Computed values

vacancy-ordered double perovskite Rb2SnBr6 (Fm-3m)
functional: DFT (PBEsol)
theoretical band gap: 1.12 eV

In$_2$AlGaO$_6$ (#146), -3% biaxial strain in the (0001) plane, other dimensions held
functional: PBE+D3
theoretical band gap: 2.33 eV

InGaO$_3$ (#148), at 16 GPa
functional: GW (G0W0@PBE)
theoretical band gap: 3.83 eV
experimental value: InGaO3 (β-Ga2O3 type, C2/m) at ambient pressure: band gap 3.3 eV (approximate)

rhombohedral elemental antimony (#166), at 2 GPa
functional: r²SCAN+SOC
theoretical band gap: 0.00 eV
experimental value: Sb (amorphous) at ambient pressure: band gap 0.1 eV

zinc metasilicate (ZnSiO$_3$) (#155), +4.5% uniaxial strain along [11-20]
functional: DFT-LDA
theoretical band gap: 2.98 eV

alpha-aluminum trifluoride
functional: revPBE
theoretical band gap: 7.30 eV
experimental value: band gap 11.0 eV (approximate value)

TiTa$_3$NbC$_5$ (#160), -3% uniaxial strain along [0001]
functional: DFT (PBEsol)
theoretical band gap: 0.00 eV

yttrium orthoniobate (YNbO$_4$) (#115)
functional: GW (G0W0@LDA)
theoretical band gap: 2.94 eV
experimental value: YNbO4 (C2/c): optical gap 4.4 eV (at an unstated temperature, from Tauc plots of transmittance, on a single crystal)

Li$_2$TaNbO$_6$ (#148), -2% biaxial strain in the (0001) plane
functional: DFT (PBE)
theoretical band gap: 2.85 eV

Be3AlPBi2 (P-6m2)
functional: DFT (r2SCAN)
theoretical band gap: 0.00 eV

Ga2AlAs3 (Cm)
functional: HSE06@PBE
theoretical band gap: 1.57 eV

K$_2$PbCdCl$_6$ (#123)
functional: HSE06@PBE
theoretical band gap: 1.72 eV

NiAl$_4$ (#139)
functional: DFT-LDA
theoretical band gap: 0.00 eV

trigonal Ga4TeSeS2 (P3m1), -3.6% (0001) biaxial strain
functional: PBEsol0
remark: doubtful: the step to a band edge, which was taken from another method's bands, may not hold here
theoretical band gap: 1.23 eV

PbCd$_2$ZnSe$_4$ (#156)
functional: PBE+D3(BJ)
theoretical band gap: 0.94 eV

27R-carborundum
functional: DFT (PBEsol)
theoretical band gap: 1.91 eV
experimental value: SiC (hexagonal, P63mc): band gap 3.26 eV

Ga$_5$AlN$_6$ (#8)
functional: HSE06@PBE
theoretical band gap: 3.56 eV

ordered MoS$_{0.75}$Se$_{1.25}$ (#156), +1.6% biaxial strain in the (0001) plane, other dimensions held
functional: PBE0@PBE
theoretical band gap: 1.57 eV

ordered Ge$_{0.375}$Si$_{0.625}$ (#38), +1.5% biaxial strain in the (001) plane
functional: PBEsol0
theoretical band gap: 1.43 eV

ordered Sn$_{0.25}$Si$_{0.25}$Ge$_{0.5}$ (#122), +1.5% biaxial strain in the (001) plane
functional: HSE06@PBE
theoretical band gap: 0.73 eV

Mn3PtPdNi (Pmm2)
functional: DFT (PBEsol)
remark: not the ground state
theoretical band gap: 0.00 eV

dirubidium sulfide (Rb$_2$S) (#194), on the lattice of K2S
functional: GW (G0W0@LDA)
theoretical band gap: 4.50 eV

hexagonal NbWTe4 (P-6m2), -2% (0001) biaxial strain
functional: optB88-vdW
theoretical band gap: 0.00 eV

HfZrN2 (P4/mmm), +2.4% biaxial strain in the (001) plane
functional: DFT-LDA
theoretical band gap: 0.00 eV

Fe$_2$AsI (#187), on the lattice of Fe2AsBr
functional: DFT (PBEsol)
theoretical band gap: 0.00 eV

MgSnO$_2$ (#74)
functional: r²SCAN0
theoretical band gap: 3.29 eV

ordered Hf$_{0.5}$Zr$_{0.5}$O$_2$ (#115), +1.6% biaxial strain in the (001) plane, other dimensions held
functional: HSE06@PBE
theoretical band gap: 6.00 eV

ordered WSe$_{1.5}$Te$_{0.5}$ (#187), P3m1 order with 15% unlike pairs
functional: hybrid DFT (HSE06)
theoretical band gap: 0.87 eV

AuCuSn$_2$ (#164), -1.6% biaxial strain in the (0001) plane
functional: DFT (PBE)
theoretical band gap: 0.00 eV

In2Al2As3Sb (Pm)
functional: HSE06@PBE
theoretical band gap: 1.01 eV

Hg2ZnTe3 (Imm2), -2.25% uniaxial strain along [100]
functional: revPBE
theoretical band gap: 0.00 eV

WMo$_3$S$_6$Se$_2$ (#8), at 1.5 GPa
functional: HSE06@PBE
theoretical band gap: 1.24 eV